First-principles data

PBEsol run on β-nickel monoaluminide finished: average volume per atom = 12 Å³/atom; vs experiment: volume = 11.96 Å³/atom (diffraction)
r2SCAN run on monoclinic RhOF(111) surface (space group P21/c, no. 14) finished: γ_surf = 1.1 J/m^2
PBE run on Pt2Al (space group Fm-3m) finished: average volume per atom = 16 Å³/atom
rev-vdW-DF2 run on monoclinic TaS3 (tantalum trisulphide) (space group P21/m, no. 11) finished: average volume per atom = 18 Å³/atom; vs experiment: TaS3 (C2/m): volume = 19.46 Å³/atom (293 K, diffraction)
VASP (PBEsol with hybrid band edges) run on arsenic-doped ZnTe with a dopant concentration of 10^16.9 cm⁻³, grown at 600 °C and anion share 0.3 finished: decimal logarithm of the hole number density per cubic centimetre = 16.86, compensating charge density (log10 of the value in cm⁻³) = 12.73, dopant supersaturation = -0.537 eV
r2SCAN+U, scaled to measurement run on tetragonal MgAl2S4 (magnesium thioaluminate) (space group I-4, no. 82) finished: photoluminescence (PL) emission energy of divalent manganese from r2SCAN with a Hubbard U correction = 2.17 eV
r2SCAN+rVV10 run on tetragonal ordered NaSr0.5Ca0.5As (space group P4/nmm, no. 129) finished: formation enthalpy = -1.0 eV per atom
r2SCAN run on Hf2CS MAX phase (space group P63/mmc, no. 194) finished: net spin moment = 0.0 μ_B/atom
VASP (PBEsol) run on strained Si:B (N_B = 1.5×10¹⁴ cm⁻³, ε = +0.5%) finished: BE = 33.9 meV, rms radius r_rms = 3.08 nm, T_freeze-out = 53.5 K
r2SCAN run on orthorhombic RuIr(100) surface (space group Pmma, no. 51) finished: γ_surf = 2.7 J/m^2
r2SCAN run on cubic Li2PtAs (space group F-43m, no. 216) finished: net spin moment = 0.0 μ_B/atom
r2SCAN run on orthorhombic Zr3Cu4Ge4 (space group Immm, no. 71) finished: formation enthalpy = -0.5 eV per atom
HSE06 run on cubic zinc thioindate finished: calculated band-gap energy = 2.4 eV; vs experiment: band gap = 2.4 eV (spinel, 80 K, photoluminescence and resonant Raman)
the learned potential PET-MAD (on structures that it relaxed and DFT didn't) run on hexagonal NaMgAlF6 (space group P-6c2, no. 188), ion: Na, by: vacancy finished: MLIP energy barrier for sodium migration via the vacancy mechanism = 1.11 eV, E_m(V_Na) for 3D percolation (MLIP) = 1.17 eV
r2SCAN run on CuAl2-type Ta2Ni (space group I4/mcm), (101) surface, no spin finished: work function φ = 4.3 eV
HSE06 run on orthorhombic CuBeBr3 (space group Pmna, no. 53) finished: calculated band-gap energy = 3.5 eV
VASP (PBEsol with hybrid band edges) run on Ga-doped Ge with a doping level of 10^19.8 cm⁻³ and a growth temperature of 840 °C finished: decimal logarithm of the hole number density per cubic centimetre = 19.80, compensating charge density (log10 of the value in cm⁻³) = 12.27, base-10 logarithm of the equilibrium solubility in cm⁻³ = 20.62, dopant supersaturation = -0.518 eV
r2SCAN run on hexagonal Hf2GaN (space group P63/mmc, no. 194) finished: degree of elongation of the equilibrium particle shape = 1.35, Wulff shape flatness = 1, relative area of the most exposed facet family in the Wulff construction = 45 %, Wulff-shape surface energy Σγ_hkl A_hkl/ΣA_hkl = 1.91 J/m^2, formation energy ΔE_f for a 5 nm crystallite = -0.980 eV per atom, sphericity of the Wulff shape = 0.93
PBE with harmonic transition-state theory and trapping run on H in Mo containing 10 ppm Sc at 220 °C and +0.8 GPa (remark: positive pressure is hydrostatic tension) finished: log₁₀ of the effective diffusivity D_eff in m²/s = -8.313, log₁₀ of the gas permeability in mol/(m·s·Pa^(1/2)) = -14.69
HSE06 run on In2ThBr6 (space group C2/c) finished: calculated direct gap E_g^dir = 3.60 eV
r2SCAN run on Hf8Ni9Sn8O (space group Imm2), no spin finished: average volume per atom = 18 Å³/atom
PBE run on H–Si–O–Si(NH)(NH)–OCH3 dimers finished: strain plus steric repulsion energy = 1.43 eV per dimer, ionization energy = 3.79 eV
VASP (PBE, half hole) run on H3CO-Si(O)(O)-Si-H dimer structure (ε = +1.5%) finished: O 1s binding energy shift = 0.48 eV, Si 2p core-level shift of the left atom = 2.64 eV
r2SCAN+rVV10 run on orthorhombic Li2PdCl6 (space group Fddd, no. 70) finished: average volume per atom = 21 Å³/atom